Computed values

When hexagonal tungsten(IV) sulfide (#194) (biaxial ε∥ = -0.5%, (0001) plane) is calculated with PET-OMat-S+D3(BJ) (machine-learned potential), the mean atomic volume is 17 Å³ per atom. Experiment gives unstrained WS2 (P63/mmc) a volume of 17.68 Å³/atom (diffraction). When trigonal B2NP (#156) is calculated with SevenNet-0 (machine-learned potential), the elastic stiffness constant C44 is 85.87 GPa.